Calculated properties

Compound & Symmetry & System & Functional & Remark & Result & measured \\
\hline
Al4TeSeS2 & P3m1 & - & PBE+D3(BJ) & - & formation energy per atom -0.64 eV/atom & - \\
PbBi$_2$SnO$_6$ & R3 & - & revPBE & doubtful: it includes the strain energy of another functional's geometry & formation energy per atom -1.03 eV/atom & - \\
wurtzite aluminum nitride & - & - & GGA-PBE & - & cell volume per atom 10.6 Å^3/atom & volume 10.43 Å³/atom (diffraction) \\
GaInAsBi & P3m1 & - & PBE+D3 & - & formation energy per atom -0.11 eV/atom & - \\
PbCaH$_4$ & Pmn2$_1$ & - & GGA-PBEsol & - & cell volume per atom 12.4 Å^3/atom & - \\
LuFeCrO$_4$ & R3m & - & GGA-PBE & - & cell volume per atom 12.3 Å^3/atom & - \\
ReMoS$_2$Se$_2$ & P3m1 & - & PBE+D3(BJ) & - & cell volume per atom 18.1 Å^3/atom & - \\
Sr2BiTaO6 & R-3 & +3% biaxial strain in the (0001) plane, other dimensions held & optB88-vdW & - & calculated bandgap energy 2.43 eV & - \\
ordered Sn$_{1.5}$Ge$_{0.5}$C & P3m1 & at p = 6 GPa & r2SCAN+rVV10 & - & D(E) averaged from about 0.4 eV below to about 0.4 eV above E$_F$ 0.186 states/eV per atom & - \\
Ti$_2$HfCN$_2$ & Imm2 & - & PET-MAD-S 1.6 (machine-learned potential) & - & cell volume per atom 10.6 Å^3/atom & - \\
ordered Mg$_{0.5}$Zn$_{0.5}$O & R3m & -1.2% equibiaxial strain in (0001) & PBE0 & - & calculated smallest direct gap 4.111 eV & Mg0.5Zn0.5O (alloy, P63mc): band gap 4.5 eV (film) \\
hexagonal Gd2O3 & P-3m1 & - & r2SCAN+rVV10 & - & largest single-site spin moment (m$_{max}$) 6.751 μB & - \\
Al$_2$InGaS$_6$ & P$\bar{6}$m2 & - & MACE-MPA-0 (machine-learned potential) & without LO-TO splitting & highest phonon wavenumber at q = 0 (without LO–TO splitting) 459 cm^-1 & - \\
HgO (mercuric oxide) & P3$_1$21 & - & MACE-MPA-0 (machine-learned potential) & - & bulk modulus B 28 GPa & HgO (Pnma): bulk modulus 44 GPa (powder, high-pressure X-ray diffraction) \\
HfGeSi$_2$O$_8$ & Pmmm & +3.6% [100] uniaxial strain, lateral dimensions fixed & HSE06@PBE & - & calculated bandgap energy 3.22 eV & - \\
La2Ni2Ga3Al & Amm2 & - & MACE-MPA-0 (machine-learned potential) & - & bulk modulus B 75 GPa & - \\
RuCuAl$_4$ & Cmmm & -1% equibiaxial strain in (100) & r²SCAN & - & cell volume per atom 13.7 Å^3/atom & - \\
SrGa$_3$ & Pm$\bar{3}$m & - & MACE-MPA-0 (machine-learned potential) & - & Voigt–Reuss–Hill shear modulus 22.92 GPa; Hill Young's modulus E$_H$ 56.26 GPa; stiffness matrix element C11 58.54 GPa; stiffness matrix element C12 22.34 GPa; stiffness matrix element C44 26.84 GPa; Poisson's ratio (Hill) 0.228 & - \\
Ru$_2$Cu$_3$ & R$\bar{3}$m & - & SevenNet-l3i5 (machine-learned potential) & - & bulk modulus B 174 GPa & - \\
HgZn$_4$S$_3$Se$_2$ & Cm & +2% equibiaxial strain in (0001) & GGA-PBEsol & - & cell volume per atom 22.2 Å^3/atom & - \\
HfZrBr$_3$Cl$_3$ & P31m & at p = 2 GPa & PBE+D3(BJ) & - & relative volume change -9.844 % & - \\
Cu$_2$InGaO$_4$ & Pnnm & - & BLYP & doubtful: the gap is so narrow that the bands may be inverted & hole effective mass (harmonic mean over directions) 3.522 m₀ & - \\
ordered GeS$_{0.5}$Te$_{0.5}$ & Cm & -2.25% (100) biaxial strain, out-of-plane dimension fixed & PBE0@PBE & doubtful: the step to a band edge, which was taken from another method's bands, may not hold here & calculated smallest direct gap 1.015 eV & - \\
wurtzite cadmium selenide & - & - & HSE06@PBE & - & calculated bandgap energy 1.43 eV & band gap 1.75 eV (wurtzite, 300 K) \\